DFT results

| compound | space group | case | experimental value | method | V/N [Å³ per atom] |
|---|---|---|---|---|---|
| In4B3N2As5 | R3m, #160 | - | - | DFT-r2SCAN | 17.6 |
| Mn2Ti2CSi2 | I4/mmm, #139 | - | - | PET-OMat-S (machine-learned potential) | 12.7 |
| C4H6N10 | P2_1/c, #14 | - | volume 9.22 Å³/atom (193 K, diffraction) | r2SCAN+D3(BJ) | 8.9 |
| NaMoIn2F6 | P4/mmm, #123 | P4/mmm-ordered, unlike-pair fraction 33% | - | DFT-HSE06 | 16.3 |
| cubic double perovskite ScPb2TaO6 | - | 6 GPa | - | DFT-PBEsol | 12.9 |
| C6H4ClNO2 | P-1 | at 1.5 GPa | C6H4ClNO2 (P-1) at ambient pressure: volume 11.01 Å³/atom (90 K, diffraction) | rVV10 | 10.0 |
| Y2FeC2 | C2/m, #12 | (001) biaxial strain, ε = -3% | - | DFT-PBEsol | 14.5 |
| C10H6Se2 | P-1, #2 | (001) biaxial strain, ε = +1% | unstrained C10H6Se2 (P-1): volume 12.25 Å³/atom (298 K, diffraction) | r2SCAN+D3(BJ) | 11.9 |
| LuInSn2 | P4/nmm | - | - | PET-OMat-S (machine-learned potential) | 25.3 |
| GeSi2 | P-3m1 | +2.4% biaxial strain in the (0001) plane | - | SevenNet-0 (machine-learned potential) | 22.1 |
| CoCuAl | I4mm | -0.75% uniaxial strain along [100] | - | DFT-r2SCAN | 11.5 |
| 6H-SiC | P63mc | - | volume 10.36 Å³/atom (6-layer polytype, diffraction) | MACE-MPA-0 (machine-learned potential) | 10.6 |
| Ca2Rh3Pt | R-3m, #166 | 7.5 GPa | - | DFT-r2SCAN | 17.1 |
| La6BiSbO6 | Cm, #8 | - | - | DFT-PBEsol | 21.7 |
| Al4B2N2As3P | P1, #1 | - | - | DFT-HSE06 | 14.8 |
| CaRuN3 | Cmcm | - | - | MACE-MPA-0 (machine-learned potential) | 14.1 |
| TaNbN2 | P-3m1, #164 | - | - | DFT-PBEsol | 10.6 |
| CS14 | R-3m | at 8 GPa | CS14 (R-3m) at ambient pressure: volume 25.30 Å³/atom (diffraction) | HSE06+D3 | 19.2 |
| rutile vanadium dioxide | P4_2/mnm, #136 | - | volume 9.77 Å³/atom (diffraction) | DFT-PBEsol | 9.6 |
| VMoNi8 | P4/m | +0.8% uniaxial strain along [100] | - | DFT-HSE06 | 11.0 |
| W6SeS3 | Amm2, #38 | - | - | rVV10 | 17.6 |
| Hf2ZrO | Cc, #9 | (001) biaxial strain, ε = -0.5% | - | DFT-PBEsol | 16.9 |
| HfIrFeB2 | I-4m2, #119 | - | - | DFT-HSE06 | 11.3 |
| CrWB8 | Pmn2_1, #31 | - | - | DFT-r2SCAN | 8.0 |